Crystal  Space group  System  Method  Remark  Result  expt.
As4Hg2SiSn (100)  I-4  9.0 Å film  HISS  -  computed electronic band gap 1.23 eV  -
AgCuSb  P4/nmm  lead replacing antimony (Pb_Sb), 1 in 8  optB86b-vdW  doubtful: it includes the strain energy of another functional's geometry  substitution energy 0.28 eV  -
PbSSnTe  Pmm2  -  SG4  -  computed electronic band gap 0.00 eV  -
CuPt4Sn (010)  C2/m  9.4 Å film  DFT (LDA)  -  WF 5.52 eV  -
HfO6PbSr2  P21/c  nitrogen replacing oxygen (N_O) (site 2 of 3), 1 in 24  DFT-PBEsol  doubtful  computed maximum bandgap in the neighbourhood of the Fermi energy 1.335 eV  -
Al2GaInP4  P-4m2  neutral indium-site vacancy (V_In), 32-atom cell  DFT-r2SCAN  -  avg. 1NN radial relaxation around the defect (+ outward, − inward) -0.094 angstrom; displacement d_max of the most displaced host atom 0.094 angstrom  -
SSeSn  R3m  -  DFT-PBEsol  -  computed maximum bandgap in the neighbourhood of the Fermi energy 0.463 eV; computed energy separation between the highest filled and lowest empty states 0.463 eV  SSeSn (alloy, P-3m1): band gap 1.59 eV (nanostructure, diffuse reflectance)
InAlS2  C2  -  HSEsol  -  computed smallest direct gap 2.183 eV; directionally averaged hole effective mass (harmonic mean) 1.036 m₀  -
Co2Ni4Zr (101)  I4/mmm  7.3 Å film  HISS  -  mean density of states in a window of roughly ±0.2 eV centred on EF 0.342 states/eV per atom; spin polarization P close to the Fermi level -0.66 %; maximum local spin moment 2.386 μB  -
Mn5Nb4Zr (101)  P4/mmm  11.9 Å film  PET-OMat-S (machine-learned potential)  -  specific surface energy 2.53 J m-2  -
TiSi2 (titanium disilicide)  P3212  zinc replacing titanium (Zn_Ti), 1 in 9  DFT-r2SCAN  doubtful: the average over energy may be far from the value at the Fermi level itself, and can even change the other way  mean density of states in a window of roughly ±0.4 eV centred on EF 0.362 states/eV per atom  -
C2HfS2Zr3  P3m1  selenium replacing sulfur (Se_S) (next to 3 Hf and 3 Zr), 1 in 8  SevenNet-0 (machine-learned potential)  -  substitution energy 0.69 eV  -
As3GaIn4Sb2 (010)  Cm  6.6 Å film  DFT-PBEsol  -  specific surface energy 0.51 J m-2  -
Ba2In (100)  Pnma  11.7 Å film  vdW-DF-cx  doubtful: it includes the strain energy of another functional's geometry  specific surface energy 0.71 J m-2  -
Heusler AlHfPd2 (110)  Fm-3m  6.7 Å film  DFT-PBEsol  -  mean density of states in a window of roughly ±0.2 eV centred on EF 0.456 states/eV per atom  -
Ag5Zr (110)  P4/mmm  6.2 Å film  DFT-HSE06  -  computed electronic band gap 0.00 eV  -